Simulation summary

epsilon-GaTe [P-6m2], sheet, 3 layers | r2SCAN+D3(BJ) | ionization potential: 4.9 eV; vs measured: GaTe (C2/m): ionisation energy = 4.95 eV
In4Ga4P2Sb3As3 [#5] | DFT (PBE) | E_f: -0.2 eV per atom
GaAlPSb (11-20) [#160], 4.1 Å thick | HSE06@PBE | ionization potential: 5.7 eV
CaPd2As2 (100) [#139], 6.4 Å thick | DFT (PBEsol) | electronic density of states near the Fermi level (within about 0.2 eV): 0.394 states/eV per atom
Al5AsSb4 [R3m] | PET-OMat-S (machine-learned potential) (remark: without LO-TO splitting) | top zone-centre optical mode: 347 cm^-1
alpha-magnesium antimonide, point defect Cu_i[0], -1.5% biaxial strain in the (0001) plane, 45-atom supercell | AM05 | calculated energy gap between occupied and unoccupied states: 0.000 eV
ordered Hf0.5Ti0.5N [#123], point defect H_N (next to 4 Hf and 2 Ti), +2% biaxial strain in the (001) plane, 1/16 doping | PET-OMat-S (machine-learned potential) | substitutional energy: 3.2 eV
SnSiGe2 [R3m], (11-20) surface, 6.3 Å film, hydrogen-capped | DFT (PBE) | surface energy γ relative to the bulk crystal and gas-phase H2: 0.247 J/m2
chalcopyrite copper gallium sulfide [#122] | HSEsol | calculated bandgap: 2.1 eV; vs measured: band gap = 2.5 eV (77 K, direct, A transition, E parallel c, wavelength derivative reflectivity)
Al5GaPAs2Sb3 [#6] | DFT (PBE) | mean Ga–neighbor distance (4 nearest neighbors): 2.540 angstrom | mean Al–neighbor distance (4 nearest neighbors): 2.584 angstrom
HfZrTi2N4 [I-4m2], neutral N interstitial, 32-atom cell | r2SCAN meta-GGA | electronic density of states near the Fermi level (within about 0.4 eV): 0.361 states/eV per atom
ordered HfS0.5Se1.5 [#6], 2D sheet, thickness 1 layer | HSE06@PBE | calculated minimum vertical band gap: 1.568 eV; vs measured: bulk HfS0.5Se1.5 (alloy, P-3m1): band gap = 1.35 eV (300 K, optical absorption edge)
Janus SnSSe [#156], 2D sheet, 4-layer | PBE+D3 (remark: doubtful) | conduction band minimum below the vacuum level: 5.9 eV
Ta3W2Cr3N4 [P4mm] | r2SCAN meta-GGA | E_f: -0.6 eV per atom
akimotoite (magnesium metasilicate) [#148] | DFT (PBE) | lattice parameter a: 4.796 angstrom | lattice constant c: 13.73 angstrom | mass density: 3.655 g/cm^3 | mean distance to the closest neighbouring atom: 1.836 angstrom | minimum nearest-neighbour distance: 1.792 angstrom; vs measured: a = 4.746, c = 13.511 Å (akimotoite (ilmenite type), 298 K, X-ray diffraction), density = 3.81 g/cm³ (ilmenite)
MnW3Co2Ni2 [#42] | r2SCAN meta-GGA (remark: doubtful: it includes the strain energy of another functional's geometry) | mixing energy relative to Mn2CoNi and W2CoNi in the Pmmm structure: -17.27 meV per atom
InBP2 [#160] | PET-MAD-S 1.6 (machine-learned potential) | shear modulus (VRH average): 49.51 GPa | Young's modulus E in the Hill approximation: 125.1 GPa | c11: 132.6 GPa | c12: 44.55 GPa | c13: 58.38 GPa | c33: 241.8 GPa
KCdSb [P4/nmm], S substituting for Sb, 1 in 8 | DFT-LDA | substitutional energy: -0.5 eV
InGaAlN3 [P3m1], (11-20) surface, 8.2 Å film | DFT (PBE) | conduction band minimum below the vacuum level: 4.4 eV
B1 lithium chloride, point defect V_Cl[0], 32-atom simulation cell | r2SCAN meta-GGA | calculated largest Eg near the Fermi energy: 4.348 eV | calculated energy gap between occupied and unoccupied states: 1.257 eV; vs measured: undoped LiCl (Fm-3m): band gap = 9.4 eV
HfSnSe4 [#164], point defect F_i[0], pure-element reservoirs, 24-atom supercell | PBE+D3(BJ) | E_form: -1.6 eV
tantalum pentoxide (010) [#59], 13.1 Å thick | revPBE | ionization potential: 5.5 eV
Ta3CrTe4Se4, 2D sheet | MACE-MPA-0 (machine-learned potential) (remark: not the ground state) | E_f: -0.5 eV per atom
SnSb2Se2Te2 [#160], point defect In_Sn, substitution level 1/4 | PET-OMat-S (machine-learned potential) (remark: doubtful: it includes the strain energy of another functional's geometry) | substitutional energy: 0.0 eV